Calculated properties

We ran PBEsol on Ga7P2N3Sb2 in R3m, No. 160 and found that its energy of formation is 0.0 eV per atom.
When EuAgSeF in P4/nmm, No. 129 (+3% uniaxial strain along [110], other dimensions held) is calculated with HSE06, the lowest optical phonon at the zone centre (negative if imaginary) is 40.35 cm⁻¹.
When Sr4Sb2O in I4mm, No. 107 (+1.2% biaxial strain in the (001) plane) is calculated with PBEsol, the volume is 30 Å³ per atom.
We ran r²SCAN-L on Ti3Cu2Al in P4/mmm, No. 123 and found that its density of states within about 0.2 eV of the Fermi level is 1.057 states/eV per atom.
When Mg2SnGeN4 in Pmn2_1, No. 31 is calculated with HSE06, the mean electron mass is 0.21 electron masses.
We ran r²SCAN+D4 on strontium gallate in Fd-3m, No. 227 and found that its volume is 12 Å³ per atom. In the lab, SrGa2O4 (P21/c) shows a volume of 14.42 Å³/atom (diffraction).
We ran PBEsol on In2Al2PSb3 in Pmm2, No. 25 and found that its computed band gap is 0.4 eV.
We ran r2SCAN on LiCu2VSe2S2 in P2, No. 3 and found that its energy of formation is -0.8 eV per atom.
We ran PBEsol on Eu2Cu2SiGe in P-6m2, No. 187 and found that its density is 7.308 g/cm³, its mean distance to the nearest neighbour is 2.629 Å, its lattice constant a is 4.117 Å, its lattice constant c is 8.233 Å and its mean distance from the Eu site to its 12 nearest neighbours is 3.144 Å.
When K3H2F in Immm, No. 71 (at 1.5 GPa) is calculated with r2SCAN, the longest distance from K to its first shell of neighbours is 2.754 Å and the change in volume is -6.422 %.
We ran r2SCAN on Au5Zn in P2/m, No. 10 and found that its density of states within about 0.4 eV of the Fermi level is 0.270 states/eV per atom and its highest zone-centre vibration of the computed cell is 159.6 cm⁻¹.
When LiAgSe in P6_3/mmc, No. 194 is calculated with PET-MAD-S 1.6 (machine-learned potential) (remark: doubtful: the cell is unstable against strain in DFT), the elastic constant C11 is 57.64 GPa, the elastic constant C12 is 100.7 GPa, the elastic constant C13 is 28.02 GPa, the elastic constant C33 is 35.99 GPa and the elastic constant C44 is 5.37 GPa.
We ran HSE06 on CdFe2SiP in I4mm, No. 107 and found that its lowest optical phonon at the zone centre (negative if imaginary) is 117.8 cm⁻¹.
We ran PBEsol on CaSn2 in P-3m1, No. 164 (+3% uniaxial strain along [11-20]) and found that its computed band gap is 0.0 eV.
When Al3GaC2O2 in Fmm2, No. 42 is calculated with HSE06, the energy of formation is -1.2 eV per atom.
We ran HSE03 on TiNH in F-43m, No. 216 (+3% shear strain between [001] and [110]) and found that its computed band gap is 1.1 eV.
When ScCuTe2 in R3m is calculated with r2SCAN, the computed smallest direct gap is 0.858 eV.
We ran AM05+SOC on ordered Ta0.75Nb0.25 in Fm-3m, No. 225 and found that its density of states within about 0.2 eV of the Fermi level is 1.394 states/eV per atom and its mean Fermi velocity is 5.450 10⁵ m/s.
When CsRbV2N4 in F-43m is calculated with r2SCAN, the energy of formation is -1.0 eV per atom.
When KNbS2 in P-6m2 is calculated with PBEsol, the static permittivity is 12.
When BaSrNiGa in R3m, No. 160 (at 2 GPa) is calculated with HSE03 (remark: without LO-TO splitting), the top optical phonon is 188 cm⁻¹.
When FrCsRb2Pt2H4 in Amm2, No. 38 is calculated with PBEsol, the mean electron mass is 0.41 electron masses.
When Zr2Ti2GeSi in P4mm, No. 99 (-1% biaxial strain in the (001) plane) is calculated with r2SCAN, the lattice constant a is 3.774 Å, the lattice constant c is 7.419 Å, the density is 5.953 g/cm³, the mean distance to the nearest neighbour is 2.709 Å, the shortest distance from Ti to its first shell of neighbours is 2.667 Å and the longest distance from Ti to its first shell of neighbours is 2.710 Å.
We ran PBEsol on TiCu2Al in F-43m, No. 216 (on the lattice of TiCu2Ga) and found that its density of states within about 0.2 eV of the Fermi level is 0.575 states/eV per atom, its mean Fermi velocity is 3.321 10⁵ m/s, its Drude plasma energy (mean over directions) is 4.025 eV and its resistivity times mean free path, ρλ (mean over directions) is 11.35 10⁻¹⁶ Ω m².